Q: What does DFT-r2SCAN give for a random substitutional Al0.917Ag0.083 alloy with the fcc structure?
A: The lattice constant a is 4.008 Å, the mean Ag-Ag bond length is 2.891 Å, the mean Ag-Al bond length is 2.841 Å and the mean Al-Al bond length is 2.833 Å.

Task: estimate the DFT-HSE06 result for wurtzite Al0.75Sc0.25N alloyed with Zn and Zr at 8.33% and 8.33% of the cation sites, respectively (0 GPa, Al28Sc12Zr4Zn4N48 quasirandom supercell, single configuration) (remark: not checked against measurements).
Answer: lattice constant a 3.290 Å and lattice constant c 5.015 Å

Q: What does RPBE give for InNbS2 (P-6m2)?
A: The lattice constant a is 3.377 Å and the lattice constant c is 9.023 Å.

Task: estimate the r²SCAN+rVV10 result for layered hexagonal (held flat) AlN with In on 25% of the cation sites, with the dopants confined to every second basal plane (stress-free, Al36In12N48 cell) (remark: not checked against measurements).
Answer: lattice constant a 3.406 Å and lattice constant c 4.410 Å

Q: What does DFT (LDA) give for zinc blende GaN doped with 16.7% Sc on the cation sites (0 GPa, Ga40Sc8N48 quasirandom supercell, single configuration)?
A: The lattice constant a is 4.515 Å.

Q: What does DFT (LDA) give for In-doped layered hexagonal GaN (33.3% of cation sites, layers held flat) (film constrained in plane to the (0001) net of the wurtzite phase, equibiaxial strain +3%, alloy modeled by one Ga32In16N48 SQS) (remark: not checked against measurements)?
A: The lattice constant a is 3.366 Å and the lattice constant c is 4.907 Å.

Task: estimate the DFT-r2SCAN result for Y-doped layered hexagonal GaN (8.33% of cation sites, layers held flat) (film constrained in plane to the (0001) net of the wurtzite phase, equibiaxial strain -1%, alloy modeled by one Ga44Y4N48 SQS) (remark: not checked against measurements).
Answer: lattice constant a 3.207 Å and lattice constant c 5.387 Å

Q: What does DFT (LDA) give for zinc blende GaN doped with 66.7% Sc on the cation sites (0 GPa, Sc32Ga16N48 quasirandom supercell, single configuration)?
A: The lattice constant a is 4.688 Å.

Task: estimate the DFT-r2SCAN result for layered hexagonal (held flat) AlN with B on 4.17% of the cation sites (clamped to the wurtzite phase's (0001) plane at +1% biaxial strain, one quasi-random Al46B2N48 cell) (remark: not checked against measurements).
Answer: lattice constant a 3.117 Å and lattice constant c 4.437 Å

Task: estimate the DFT (LDA) result for rutile-structured TiO2 ((101) film strained 25% of the way to the lattice of IrO2, space group P21/c, the ideal rutile cell's axes) (remark: not checked against measurements).
Answer: lattice constant a 4.564 Å, lattice constant b 4.524 Å, lattice constant c 2.921 Å, volume per formula unit 30.16 Å³ and largest deviation of a cell angle from 90° 0.1 degrees

Task: estimate the DFT-r2SCAN result for YCuSi (P63/mmc).
Answer: lattice constant a 4.094 Å and lattice constant c 7.696 Å
In the lab, YCuSi (P63/mmc) shows a = 4.147, c = 7.448 Å (diffraction).

Task: estimate the DFT-r2SCAN result for a random substitutional Au0.917Pd0.083 alloy with the fcc structure.
Answer: lattice constant a 4.105 Å, mean Au-Au bond length 2.907 Å, mean Au-Pd bond length 2.879 Å and mean Pd-Pd bond length 2.915 Å